According to DFT-PBE, zinc-blende InAs (under biaxial strain of -1% in the (001) plane) (remark: doubtful: it includes the strain energy of another functional's geometry) has a strain energy of 5.332 meV per atom. At the DFT-PBEsol level, In3Ga3P5As (space group P3m1) (shear strain of +1.5% between the [1-100] and [0001] directions) (remark: doubtful: the gap is so narrow that the bands may be crossed or inverted) shows a calculated Eg of 0.1 eV. At the EAM (force field) level, TaW (space group Cmmm) (-0.75% uniaxial strain along [001]) shows a strain energy of 0.855 meV per atom and a uniaxial normal stress (compression negative) of -2.171 GPa. According to DFT-PBEsol, HfTi5N6 (space group P-31m) (in the unit cell of HfMo5N6) has a density of states within about 0.4 eV of the Fermi energy of 0.595 states/eV per atom. According to SCAN, ordered ZrS1.5Te0.5 (space group Pmn21) (under biaxial strain of -3% in the (010) plane) (remark: doubtful) has a density of states within about 0.4 eV of the Fermi energy of 0.335 states/eV per atom. At the PET-OMAD-S+D3(BJ) (machine-learned potential) level, Ga4SeS3 (space group P3m1) (+3.6% biaxial strain in the (0001) plane, other dimensions held) shows a strain energy of 22.46 meV per atom and an average in-plane stress (tensile positive) of 4.373 GPa. At the DFT-PBEsol level, KScSn2O6 (space group P4/mmm) shows an average volume per atom of 13 A^3/atom. At the Buckingham (force field) level, TiO2 (space group P3121) (-0.75% axial strain in the [0001] direction) shows a strain energy of 0.081 meV per atom and a uniaxial normal stress (compression negative) of -0.163 GPa. According to GW (G0W0@PBE), 2H-AlN has a calculated lowest direct band-gap energy E_dir of 5.500 eV. Experiment gives it a band gap of 5.9 eV (hexagonal, 293 K). At the WC level, LaAu (space group Cmcm) (at 2 GPa) shows an average volume per atom of 26 A^3/atom. At the DFT-PBEsol level, TaW2Mo2C5 (space group P3m1) (P3m1 atomic arrangement with 20% mixed pairs) shows an average volume per atom of 10 A^3/atom. According to DFT-PBEsol, Rb4HCl3 (space group P4/mmm) has an elastic Debye temperature θD of 179.2 K. At the DFT-r2SCAN level, beta-Fe2PO5 (space group I41/amd) (+1% uniaxial strain along [110]) shows a magnetic moment per atom of 0.0 μ_B/atom. At the rev-vdW-DF2 level, SnReSe4 (space group P2/m) shows a formation enthalpy of -0.2 eV atom⁻¹. At the PET-OMat-S (machine-learned potential) level, WP (space group P-6m2) (under biaxial strain of +1.5% in the (0001) plane) shows a strain energy of 7.785 meV per atom and an average in-plane stress (tensile positive) of 5.585 GPa. According to DFT-HSE06, cubic perovskite SrRuO3 (at 5 GPa) has a largest local magnetic moment (spin contribution) of 1.102 μ_B. When SrRuO3 (Pnma) at ambient pressure is measured, the ordered moment is 1.4 μB (for Ru, neutron powder diffraction). According to DFT-PBE, InAl2N3 (space group Cmc21) has a hole effective mass (harmonic mean over directions) of 0.617 m₀. At the rigid-ion Morse (force field) level, K2NiF4-type Ca2GeO4 (space group I4/mmm) (at 10 GPa) shows an average volume per atom of 11 A^3/atom. In experiments on Ca2GeO4 (Pnma) at ambient pressure, the volume is 14.46 Å³/atom (295 K, diffraction). According to PET-OMat-S (machine-learned potential), PbCdSSe (space group R3m) has a formation enthalpy of -0.5 eV atom⁻¹. At the PBE+D3(BJ) level, AlB3N2P2 (space group P3m1) (+2.4% (0001) biaxial strain, out-of-plane dimension fixed) shows a density of states within about 0.2 eV of the Fermi energy of 0.192 states/eV per atom and an average in-plane stress (tensile positive) of 10.38 GPa. At the SevenNet-l3i5 (machine-learned potential) level, ordered Sc0.25In0.25Al0.5N (space group Cmmm) shows a ΔE relative to the P2/m configuration of 106.2 meV per atom. According to MACE-MPA-0 (machine-learned potential), Sc6InN7 (space group R-3m) has a c44 of 120.3 GPa, a Voigt-Reuss-Hill Poisson ratio ν_VRH of 0.204, a polycrystalline longitudinal sound velocity of 8.673 km/s, a vt (polycrystal) of 5.286 km/s and an elastic Debye temperature θD of 765.1 K. According to HSE06@PBE, In2TeSe (space group P63mc) has a calculated Eg of 0.7 eV. According to rSCAN, Ba3HfTi2O9 (space group Amm2) (+1% axial strain in the [001] direction) has an electron effective mass of 0.96 m₀.